According to PBE, YScInN3 [I4mm] has a lattice constant a of 3.344 angstrom and a c-axis lattice parameter of 14.17 angstrom.

At the PBEsol level, SeZn shows a lattice constant a of 5.634 angstrom, a ρ of 5.362 g/cm^3, a mean nearest-neighbour (NN) spacing of 2.440 angstrom and an average nearest-neighbor distance around Se (CN = 4) of 2.440 angstrom. In experiments on it, a = 5.668 Å (cubic, 300 K) and the density is 5.26 g/cm³ (300 K).

According to PBEsol, Cd-site Ag in CdSSeZn [Pmm2, no. 25] (1 in 8) has a lattice constant a of 3.957 angstrom, a cell parameter along the b axis of 4.032 angstrom, a c-axis lattice parameter of 5.810 angstrom, an average bond length at the dopant site (4 nearest neighbors) of 2.520 angstrom and a volumetric strain based on volume per atom of -0.793 %.

According to r²SCAN+D3(BJ), ordered InTe$_{0.5}$Se$_{0.5}$ [Cm, no. 8] has a lattice constant a of 17.65 angstrom, a cell parameter along the b axis of 4.178 angstrom, a c-axis lattice parameter of 13.03 angstrom, a ρ of 5.494 g/cm^3, a mean nearest-neighbour (NN) spacing of 2.710 angstrom and a conventional-cell β of 124.6 deg.

According to PBEsol, As-site Bi (site 5 of 6) in AlAs$_{3}$Ga$_{2}$ [P3m1, no. 156] (4.17% Bi) has a lattice constant a of 4.044 angstrom, a c-axis lattice parameter of 19.76 angstrom, an average bond length at the dopant site (4 nearest neighbors) of 2.634 angstrom and a volumetric strain based on volume per atom of 1.405 %.

According to r2SCAN, Si-site Bi in Cd$_{2}$GeO$_{6}$Si [R3, no. 146] (1 in 4) has a lattice constant a of 5.113 angstrom, a c-axis lattice parameter of 15.07 angstrom, an average bond length at the dopant site (6 nearest neighbors) of 2.193 angstrom and a volumetric strain based on volume per atom of 5.023 %.

According to PBEsol, C$_{4}$HfNbTa$_{2}$ [I4/mmm, no. 139] has a lattice constant a of 4.480 angstrom and a c-axis lattice parameter of 8.956 angstrom.

At the PBE+D3(BJ) level, N-site Si (site 1 of 2) in AsF$_{4}$N$_{2}$P [Cm, no. 8] (1 in 6) shows a lattice constant a of 5.844 angstrom, a cell parameter along the b axis of 8.714 angstrom, a c-axis lattice parameter of 5.224 angstrom, an average bond length at the dopant site (2 nearest neighbors) of 2.365 angstrom and a volumetric strain based on volume per atom of 11.93 %.

According to rev-vdW-DF2, Te-site I (site 3 of 3) in MoSTe$_{3}$W [P3m1, no. 156] (16.7% I) has a lattice constant a of 3.430 angstrom, a c-axis lattice parameter of 13.76 angstrom, an average bond length at the dopant site (3 nearest neighbors) of 2.851 angstrom and a volumetric strain based on volume per atom of 0.423 %.

According to PBE+D3(BJ), Hf-site Zr (next to 6 Se) in HfSSe [P$\bar{3}$m1, no. 164] (1 in 12) has a lattice constant a of 3.656 angstrom, a c-axis lattice parameter of 23.67 angstrom, an average bond length at the dopant site (6 nearest neighbors) of 2.672 angstrom and a volumetric strain based on volume per atom of 0.068 %.

At the PBE level, KZnP [P63/mmc] (under -1% of biaxial strain in the (0001) plane) shows a lattice constant a of 4.053 angstrom and a c-axis lattice parameter of 10.31 angstrom. As measured, unstrained KZnP (P63/mmc) has a = 4.09, c = 10.14 Å (diffraction).

At the r2SCAN level, As substituting for S in rock-salt MgS [Fm-3m] (6.25% As) shows a lattice constant a of 5.226 angstrom, an average bond length at the dopant site (6 nearest neighbors) of 2.656 angstrom and a volumetric strain based on volume per atom of 1.305 %.